Calculated properties

ordered Sn0.5Ge0.25Si0.25 [No. 25], ε_biax = +0.5% in the (001) plane | PET-OMat-S (machine-learned potential) | volume: 29.0 Å³/atom
In4Ga3BN8 [Pm] | MACE-MPA-0 (machine-learned potential) | volume: 12.9 Å³/atom
4H-ZnS [P63mc], +3.6% biaxial strain in the (0001) plane, other dimensions held | DFT (LDA) | energy relative to the unstrained cell: 28.41 meV/atom | mean in-plane stress, positive in tension: 6.148 GPa
AgLiF4 [No. 14] | PBE+D3 (remark: doubtful) | electron effective mass: 3.25 m_e
CrNaSiO4 [No. 198] | PBE+U | magnetic moment: 0.43 μB/atom
TiRu [No. 221], in the RuAl lattice | DFT (PBE) | density of states within about 0.2 eV of the Fermi level: 0.252 states/eV per atom | mean Fermi velocity: 7.613 10⁵ m/s
ordered Mg0.25Cd0.5Zn0.25S [No. 156] | DFT (PBEsol) | lowest optical phonon at the zone centre (negative if imaginary): 33.76 cm⁻¹ | mean electronic relative permittivity: 5.566 | long-wavelength refractive index (mean over directions): 2.359
Pt [Fm-3m] | DFT (PBE) | volume: 15.6 Å³/atom [measured: volume 15.08 Å³/atom (diffraction)]
RbBiO3 [Pm-3m] | PET-OMat-S (machine-learned potential) | longitudinal speed of sound in a polycrystal: 4.910 km/s | transverse speed of sound in a polycrystal: 3.038 km/s | elastic Debye temperature: 393.1 K
Cs2Zn3N2Se [P6/mmm] | MACE-MPA-0 (machine-learned potential) | formation energy: -0.14 eV/atom
AlN [No. 216] | DFT (PBE) (remark: without LO-TO splitting) | highest zone-center phonon: 636 cm-1 [measured: AlN (F-43m): highest zone-centre phonon 646 cm⁻¹ (film, infrared spectroscopic ellipsometry)]
In3La [No. 221] | DFT (LDA) (remark: doubtful: it includes the strain energy of another functional's geometry) | formation energy: -0.54 eV/atom [measured: formation enthalpy -49.94 kcal/mol (AuCu3 type, 298 K, DTA)]
beta-Co, without spin polarization | DFT (r2SCAN) | density of states within about 0.4 eV of the Fermi level: 2.053 states/eV per atom
orthorhombic TiBaO3 | hybrid DFT (HSE06) | calculated band gap: 3.44 eV [measured: TiBaO3 (tetragonal, P4mm): band gap 3.3 eV]
ordered FeS0.25Te0.75 [No. 25] | PBE+D3(BJ) | volume: 19.2 Å³/atom
GeSi3 [P2/m] | DFT (LDA) | volume: 20.2 Å³/atom
α-quartz SiO2 [P3221], +2% uniaxial strain along [11-20], other dimensions held | Vashishta (force field) | energy relative to the unstrained cell: 1.046 meV/atom | uniaxial stress, positive in tension: 1.294 GPa
Re2S4Cl5 [No. 1] | r²SCAN+rVV10 | density: 3.962 g/cm³ | mean distance to the nearest neighbour: 2.176 Å | lattice constant a: 6.069 Å | lattice constant b: 6.215 Å | lattice constant c: 7.899 Å | mean distance from the S site to its first shell of neighbours: 2.092 Å
HfAl2SrO6 [No. 155] | DFT (PBEsol) (remark: doubtful) | hole mass (harmonic mean over directions): 1.041 m_e
Ba2CdGeO5 [Pmm2] | DFT (PBE) | density of states within about 0.2 eV of the Fermi level: 0.156 states/eV per atom
GeSc2TiO6 [R3], -1% biaxial strain in the (0001) plane | DFT (PBEsol) (remark: doubtful) | electron effective mass: 1.51 m_e
Zn2Al2O5 [P63/mmc] | DFT (PBE) | hole mass (harmonic mean over directions): 1.140 m_e
δ-GaSe, ε_biax = +1.2% in the (0001) plane | r²SCAN+D3(BJ)-ATM | energy relative to the unstrained cell: 2.697 meV/atom | mean in-plane stress, positive in tension: 1.422 GPa
TaNb5N6 [P-6m2] | SevenNet-0 (machine-learned potential) (remark: without LO-TO splitting) | highest zone-center phonon: 557 cm-1
SnAgLi2 [No. 216] | DFT (r2SCAN) | formation energy: -0.38 eV/atom
1T-PtSe2 | DFT (r2SCAN) | density of states at the Fermi level: 0.210 states/eV per atom
NbTaCN [No. 186], ε_biax = -0.8% in the (0001) plane | LAK | density of states within about 0.2 eV of the Fermi level: 0.280 states/eV per atom
zinc-blende AlAs [No. 216], strained +6.75% in shear between [110] and [001] | DFT (PBEsol) (remark: without LO-TO splitting) | highest zone-center phonon: 359 cm-1 [measured: unstrained AlAs (zinc blende, F-43m): highest zone-centre phonon 363 cm⁻¹ (Raman)]
Ge5Si3 [Pmm2], -0.75% uniaxial strain along [100] | Tersoff (force field) | energy relative to the unstrained cell: 0.546 meV/atom | uniaxial stress, positive in tension: -1.080 GPa
GeC, nanosheet, uniaxial Δa/a0 = -0.8%, with a the shortest lattice vector | PBE+D3 | lowest optical phonon at the zone centre (negative if imaginary): 296.6 cm⁻¹
Zn5HgTe6 [No. 8] | PET-MAD-S 1.6+D3(BJ) (machine-learned potential) | volume: 29.0 Å³/atom
CdGeTi2O6 [No. 146] | r²SCANh | calculated band gap: 2.28 eV